* Sc2SnSb [Cmcm]: optB86b-vdW V/N 24.2 Å^3/atom
* Sc6Co2Ge [Immm]: r2SCAN meta-GGA V/N 19.2 Å^3/atom
* LuNiSn2 [Cmcm], no spin: r2SCAN meta-GGA V/N 21.3 Å^3/atom
* Mn2Sn3O8 [P63mc]: HSE06 hybrid DFT V/N 12.8 Å^3/atom
* CaTh3N4 [Pm-3m]: r2SCAN meta-GGA V/N 16.8 Å^3/atom
* double perovskite Sr2AlNbO6: r2SCAN meta-GGA V/N 11.8 Å^3/atom
* Sr8Cu3In4N5 [Immm]: r2SCAN meta-GGA V/N 22.4 Å^3/atom; vs lab value: volume = 22.43 Å³/atom (diffraction)
* CsTb2CuSe4 [Cmcm]: r2SCAN meta-GGA V/N 27.5 Å^3/atom